Computed values

Calculations on Cd2Pb3S3Se2 (#44) with PBEsol (remark: doubtful: the gap is so narrow that the bands may be inverted) yield a conduction-band effective mass of 0.29 m0.
Calculations on Nb2CoCu (#139) (under uniaxial strain of +1.5% in the [110] direction) with HSE06 yield an average DOS within approximately ±0.2 eV of the Fermi level of 0.710 states/eV per atom, a strain energy per atom of 2.522 meV per atom and a uniaxial stress (tension positive) of 3.728 GPa.
With PBEsol, we obtain for Pb3SnCd2Te6 (#164) a ΔHf of -0.32 eV/atom.
Calculations on Rh5PtAl6 (#65) with SevenNet-l3i5 (machine-learned potential) yield a lowest zone-center optical phonon frequency (negative if imaginary) of 62.66 cm⁻¹.
Calculations on NbGeO4 (#65) ((001) biaxial strain, ε∥ = +2%, ε⊥ = 0) with r2SCAN yield an average DOS within approximately ±0.2 eV of the Fermi level of 0.248 states/eV per atom and an average of the two in-plane principal stresses (tension taken as positive) of 10.53 GPa.
Calculations on ordered Ba0.5Ca0.5HfO3 (#25) with vdW-DF-cx yield a computed smallest valence-to-conduction band gap at the same k-point of 3.837 eV.
Calculations on Nb8Rh (#69) with r2SCAN yield a bulk elastic modulus of 189 GPa.
With LDA, we obtain for TaSiC2 (#156) an average DOS within approximately ±0.4 eV of the Fermi level of 0.342 states/eV per atom.
Calculations on Pt3CuNi4 (#25) with HSE06 yield a computed band gap of 0.00 eV.
With SevenNet-l3i5 (machine-learned potential), we obtain for Mg3S2Te (#186) an average volume per atom of 26.5 Å³ per atom.
Calculations on Mn5Ga (Cmmm) with MACE-MPA-0 (machine-learned potential) (remark: doubtful: it relaxed to a cell whose proportions differ from the given one's by over 8%) yield a bulk elastic modulus of 160 GPa.
With r2SCAN, we obtain for MnNbGaC (#187) a bulk elastic modulus of 147 GPa.
Calculations on In6AlAsP2Sb4 (#8) with SOGGA yield a ΔHf of -0.06 eV/atom.
With PET-MAD-S 1.6 (machine-learned potential), we obtain for Sn3As2Se6 (#147) a Hill-averaged shear modulus GH of 13.12 GPa, a Young's modulus (Voigt–Reuss–Hill average) of 34.79 GPa, a single-crystal elastic constant C11 of 49.62 GPa, a single-crystal elastic constant C12 of 28.86 GPa, a single-crystal elastic constant C13 of 25.08 GPa and a single-crystal elastic constant C33 of 44.05 GPa.
With PBEsol, we obtain for Pt (R-3m) (-1% biaxial strain in the (0001) plane) a computed band gap of 0.00 eV. Experiment gives unstrained Pt (Fm-3m) a band gap of 0 eV (a metal, no gap).
With vdW-DF, we obtain for Ba2Zn3 (#166) (remark: doubtful: it includes the strain energy of another functional's geometry) a ΔHf of -0.18 eV/atom.
With r2SCAN, we obtain for RuCuPtAl (F-43m) (remark: doubtful) a total magnetic moment per atom of 0.29 μ_B/atom.
With LDA, we obtain for Ni2SSe2 (#166) (remark: doubtful: it includes the strain energy of another functional's geometry) a ΔHf of -0.26 eV/atom.
With HSE06, we obtain for RbPbBr3 (R-3c) an a-axis length of 8.357 angstrom, a unit-cell parameter c of 19.85 angstrom, a mass per unit volume of 4.418 g cm⁻³ and an average nearest-neighbor distance ⟨dNN⟩ of 3.102 angstrom.
Calculations on C18H12F4 (#2) (under uniaxial strain of +1% in the [010] direction) with rVV10 (remark: doubtful: the cell isn't fully relaxed) yield a conduction-band effective mass of 1.79 m0.
Calculations on TaMoSSe3 (#164) (under 8 GPa pressure) with HISS yield an average DOS within approximately ±0.4 eV of the Fermi level of 0.266 states/eV per atom.
Calculations on C6H16O4P2 (#2) with HSE06+BSE yield an electron–hole binding energy of the lowest direct excitonic state of 0.984 eV, an optical gap (lowest bright exciton) of 4.407 eV and a 589 nm refractive index with excitonic contributions included of 1.809.
Calculations on H4CoO2F2 (C2/m) with vdW-DF yield a computed band gap of 0.57 eV.
With r2SCAN+rVV10, we obtain for Ge8H26Al2N4 (P-1) a conduction-band effective mass of 0.56 m0.
With PBEsol, we obtain for MgIn2SnN4 (#121) a conduction-band effective mass of 0.05 m0.
Calculations on Mg2Sc6O (#225) (under 3 GPa pressure) with WC yield an average DOS within approximately ±0.2 eV of the Fermi level of 1.065 states/eV per atom.
With OFR2, we obtain for ScGeTaO6 (#102) an average volume per atom of 11.0 Å³ per atom.
Calculations on PtV2S6 (#12) with r2SCAN+D3(BJ) yield an average volume per atom of 17.4 Å³ per atom.
With LDA, we obtain for SrAuNi4 (#187) a total magnetic moment per atom of 0.24 μ_B/atom.
Calculations on Zr2GeSb3 (#115) with rSCAN (remark: doubtful: it includes the strain energy of another functional's geometry) yield a ΔHf of -0.66 eV/atom.
Calculations on L10 TiIr (under uniaxial strain of -0.8% in the [001] direction) with TPSS yield a computed band gap of 0.00 eV. In the lab, unstrained TiIr (phase not stated) shows a band gap of 0 eV (a metal, no gap).
With PBEsol, we obtain for CaMgCd2Al2 (#164) (at the lattice parameters of CaMgZn2Al2) an average DOS within approximately ±0.2 eV of the Fermi level of 0.347 states/eV per atom.